DFT results

According to PW91, cubic Zn$_{3}$Bi$_{2}$ in Pn$\bar{3}$m (under an applied pressure of 1.5 GPa) has a cell volume per atom of 27 Å^3/atom.

According to PBE+U, monoclinic Co$_{4}$Pb$_{2}$O$_{9}$F$_{2}$ in C2/m has a cell volume per atom of 12 Å^3/atom.

At the MACE-MPA-0 (machine-learned potential) level, InGaZnO4 in R3m (+2% uniaxial strain along [11-20]) shows a cell volume per atom of 12 Å^3/atom.

According to PET-MAD-S 1.6 (machine-learned potential), cubic WSe$_{3}$ in Pm$\bar{3}$m has a cell volume per atom of 29 Å^3/atom.

At the CHGNet 0.3.0 (machine-learned potential) level, trigonal Ba$_{2}$NF in P$\bar{3}$m1 (+3% isotropic strain within the (0001) plane) shows a cell volume per atom of 25 Å^3/atom.

According to DFT-PBEsol, monoclinic PtPdNi$_{2}$Ge$_{4}$ in Pm (-2.4% [010] uniaxial strain) has a cell volume per atom of 15 Å^3/atom.

According to DFT (LDA), tetragonal ScBiAl$_{2}$O$_{6}$ in I$\bar{4}$2m (under an applied pressure of 5 GPa) has a cell volume per atom of 10 Å^3/atom.

At the DFT-r2SCAN level, hexagonal TiSb in P6$_{3}$/mmc (wurtzite starting geometry) shows a cell volume per atom of 27 Å^3/atom. Experimentally, it has a volume of 22.91 Å³/atom (diffraction).

At the GFN1-xTB (tight binding) level, hexagonal NbMo$_{3}$S$_{8}$ in P$\bar{6}$m2 (+0.75% [0001] uniaxial strain) (remark: doubtful: it relaxed to a cell whose proportions differ from the given one's by over 8%) shows a cell volume per atom of 17 Å^3/atom.

According to MACE-MPA-0 (machine-learned potential), Bi2RuFeO6 in R3 (-2.4% biaxial strain in the (0001) plane) has a cell volume per atom of 13 Å^3/atom.

At the SevenNet-0+D3(BJ) (machine-learned potential) level, tetragonal ScInN$_{2}$ in I4$_{1}$/amd (under an applied pressure of 5 GPa) shows a cell volume per atom of 12 Å^3/atom.

According to PBE+D3(BJ), trigonal In$_{8}$TeS$_{3}$Se$_{4}$ in P3m1 (+1% [1$\bar{1}$00] uniaxial strain) has a cell volume per atom of 29 Å^3/atom.

At the EAM (force field) level, WMoPt2 in Pmm2 shows a cell volume per atom of 16 Å^3/atom.

According to PET-OMat-S (machine-learned potential), trigonal SnGe$_{3}$ in P$\bar{3}$m1 (-0.8% isotropic strain within the (0001) plane) has a cell volume per atom of 27 Å^3/atom.

According to MACE-MPA-0 (machine-learned potential), paraelectric LiNbO$_{3}$ has a cell volume per atom of 11 Å^3/atom. As measured, it has a volume of 10.29 Å³/atom (diffraction).

According to DFT-r2SCAN, LiScRu2O6 in I-42m has a cell volume per atom of 11 Å^3/atom.

At the DFT-PBE level, tetragonal SnO$_{2}$ in P4$_{2}$/nmc shows a cell volume per atom of 12 Å^3/atom. In the lab, SnO2 (P42/mnm) shows a volume of 11.91 Å³/atom (diffraction).

At the PET-OMAD-S (machine-learned potential) level, monoclinic Y$_{2}$GeSiO$_{7}$ in C2/m (-3% [100] uniaxial strain) shows a cell volume per atom of 13 Å^3/atom.

According to PET-MAD-S 1.6 (machine-learned potential), InGaO3 in R3c (-1.6% biaxial strain in the (11-20) plane) has a cell volume per atom of 11 Å^3/atom. Measurements on unstrained InGaO3 (P63/mmc) find a volume of 11.42 Å³/atom (diffraction).

According to SevenNet-0 (machine-learned potential), tetragonal KBaTi$_{2}$O$_{6}$ in P4/mmm (+2.4% isotropic strain within the (001) plane) has a cell volume per atom of 13 Å^3/atom.

At the WC level, orthorhombic Ba$_{2}$ZrTiO$_{6}$ in Amm2 shows a cell volume per atom of 14 Å^3/atom.

At the PET-OMat-S (machine-learned potential) level, rhombohedral HgZnS$_{2}$ in R3m (+2% isotropic strain within the (0001) plane) shows a cell volume per atom of 24 Å^3/atom.

According to PET-OMat-S (machine-learned potential), tetragonal Ba$_{3}$ZrTi$_{2}$O$_{9}$ in P4mm (under an applied pressure of 5 GPa) has a cell volume per atom of 13 Å^3/atom.

At the DFT-r2SCAN level, trigonal Pb$_{3}$Zn$_{3}$STe$_{5}$ in P3m1 shows a cell volume per atom of 35 Å^3/atom.

According to rVV10, orthorhombic WRe$_{3}$O$_{12}$ in Pmm2 (+1.6% [100] uniaxial strain) has a cell volume per atom of 13 Å^3/atom.

At the DFT-PBEsol level, monoclinic LaPb$_{2}$TaO$_{6}$ in C2/m (-1.5% isotropic strain within the (001) plane) shows a cell volume per atom of 15 Å^3/atom.

According to optB88-vdW, TaNbS5 in Amm2 (at 3 GPa) has a cell volume per atom of 24 Å^3/atom.

According to DFT-r2SCAN, orthorhombic Ta$_{5}$WN$_{6}$ in Pmm2 has a cell volume per atom of 11 Å^3/atom.

At the GFN1-xTB (tight binding) level, monoclinic ZrNb$_{7}$ in P2/m (-0.75% isotropic strain within the (100) plane) (remark: doubtful: the cell isn't fully relaxed) shows a cell volume per atom of 21 Å^3/atom.

At the SevenNet-l3i5 (machine-learned potential) level, rhombohedral Nb$_{2}$CN in R$\bar{3}$m (+1.2% isotropic strain within the (0001) plane) shows a cell volume per atom of 11 Å^3/atom.

At the PET-OMAD-S (machine-learned potential) level, rhombohedral TiVC$_{2}$ in R$\bar{3}$m (+1% isotropic strain within the (11$\bar{2}$0) plane) shows a cell volume per atom of 9 Å^3/atom.

According to SevenNet-l3i5 (machine-learned potential), hexagonal Ti$_{3}$Co$_{3}$GeSi$_{2}$ in P$\bar{6}$2m (under an applied pressure of 3 GPa) has a cell volume per atom of 13 Å^3/atom.